KMgSb (P4/nmm), -3% biaxial strain in the (110) plane; r²SCAN+D4; ΔE vs. the undeformed cell 20.07 meV/atom; average in-plane stress (σ_xx + σ_yy)/2 (tensile > 0) -2.033 GPa
cubic Ag₂O (Pn3̄m, #224), (001) plane strained biaxially by +1.6%; PBEsol; ΔE vs. the undeformed cell 0.104 meV/atom; average in-plane stress (σ_xx + σ_yy)/2 (tensile > 0) 0.087 GPa
B2 AlNi, uniaxial [111] strain of +2%, laterally clamped; PBEsol (remark: without LO-TO splitting); highest Γ-point phonon frequency 300 cm^-1
Cd₅S₄Se (Imm2, #44), uniaxial [001] strain of +2.4%, laterally clamped; PBE; computed E_g 1.01 eV
ZnIn (Pmma); BLYP (remark: doubtful: it relaxed to a cell whose proportions differ from the given one's by over 8%; without LO-TO splitting); highest Γ-point phonon frequency 132 cm^-1
ZrTi3CrN5 (I4mm); MACE-MPA-0 (machine-learned potential); heat of formation -1.46 eV atom⁻¹
GaZnAuAs₂ (P2/m, #10), at the lattice parameters of AgZnGaAs₂; PBE; DOS within ~0.2 eV of E_F 0.334 states/eV per atom
hcp La (P63/mmc), -0.8% biaxial strain in the (0001) plane; revPBE+D3(BJ) (remark: without LO-TO splitting); highest Γ-point phonon frequency 88 cm^-1
TaInLiP₃ (Ama2, #40); r2SCAN; DOS within ~0.4 eV of E_F 0.308 states/eV per atom
HfSc₂O₅ (Cmc2₁, #36); MACE-MPA-0 (machine-learned potential); VRH shear modulus G 67.44 GPa; Young's modulus E in the Hill approximation 176.8 GPa; VRH Poisson's ratio 0.310; aggregate compressional wave velocity V_P 6.822 km/s; polycrystalline transverse sound velocity 3.577 km/s; Debye temperature from elastic constants 497.5 K
TaCo₃Li₂O₈ (R3̄m, #166); PET-MAD-S 1.6 (machine-learned potential); atomic volume 9.6 A^3/atom
BaPbHf2O6 (P4/mmm), -4.5% biaxial strain in the (001) plane; MACE-MPA-0 (machine-learned potential) (remark: without LO-TO splitting); highest Γ-point phonon frequency 685 cm^-1
SiGe (Pmma, #51); GW (G₀W₀@PBEsol); computed E_g 0.77 eV; vs measured: Si0.5Ge0.5 (alloy, amorphous): optical gap 1.45 eV (film, hydrogenated a-Si,Ge:H, about 50 at.% Ge, glow discharge, Tauc plot)
Nb₂W₂S₃Se₅ (Pm, #6); optB88-vdW (remark: doubtful: it includes the strain energy of another functional's geometry); heat of formation -0.84 eV atom⁻¹
Hf4NbN5 (Immm); PET-OMat-S (machine-learned potential) (remark: without LO-TO splitting); highest Γ-point phonon frequency 529 cm^-1
2H-SiC; MEAM (force field); K_0 229 GPa; vs measured: SiC (cubic, F-43m): bulk modulus 225 GPa
Li₄AsH (I4₁/a, #88), uniaxial [001] strain of -2.25%, laterally clamped; r²SCAN+D3(BJ)-ATM; minimum optical phonon frequency ω_min at the Γ point (imaginary modes negative) 83.25 cm^-1; average ε_∞ 6.200; isotropically averaged refractive index n(λ → ∞) 2.490
2H-MoTe₂ (P6₃/mmc, #194), uniaxial strain ε = +0.5% along [112̄0]; HSE06; computed lowest direct bandgap 1.395 eV; vs measured: unstrained MoTe2 (P63/mmc): smallest direct gap 1.06 eV (spectroscopic ellipsometry)
HfSiO₄ (F4̄3m, #216), uniaxial strain ε = -2.4% along [111]; PET-OMat-S (machine-learned potential); ΔE vs. the undeformed cell 3.202 meV/atom; σ (uniaxial, tension positive) -1.817 GPa
Sn₂YKO₆ (Fm3̄m, #225); MACE-MPA-0 (machine-learned potential); minimum optical phonon frequency ω_min at the Γ point (imaginary modes negative) -285.3 cm^-1
Ti₂HfSi₂ (I4/mmm, #139), (110) plane strained biaxially by -2.4%; PET-OMat-S (machine-learned potential); atomic volume 16.1 A^3/atom
GeSi5N8 (I-4), +2% biaxial strain in the (110) plane; r2SCAN; cell length c 6.664 Å; mass per unit volume 3.814 g/cc; mean nearest-neighbour (NN) spacing 1.757 Å; min. Si–1NN distance 1.731 Å; distance from Si to its farthest first-shell neighbor 1.786 Å; relative change in the (110) interplanar spacing -1.086 %
GaAlPAs (Fmm2, #42); PBEsol; mass per unit volume 3.911 g/cc; mean nearest-neighbour (NN) spacing 2.393 Å; unit-cell parameter a 7.863 Å; length of lattice vector b 7.865 Å; cell length c 22.25 Å
YGa2N3 (Cm); PBEsol; unit-cell parameter a 12.23 Å; length of lattice vector b 3.389 Å; cell length c 7.991 Å; mass per unit volume 5.598 g/cc; mean nearest-neighbour (NN) spacing 1.988 Å; angle between the a and c axes of the conventional cell 104.4 degrees